When Y6Ag4AlGa (space group C2/m) (+2.4% biaxial strain in the (010) plane, other dimensions held) is calculated with r2SCAN+rVV10, the average DOS within approximately ±0.4 eV of the Fermi level is 0.745 states/eV per atom.

We ran r2SCAN+D3(BJ) on tetragonal CO₂ (space group P4₂/mnm) (at 4 GPa) and found that its volume per atom is 11.3 A^3/atom. Measurements on CO2 (Pa-3) at ambient pressure find a volume of 14.82 Å³/atom (150 K, diffraction).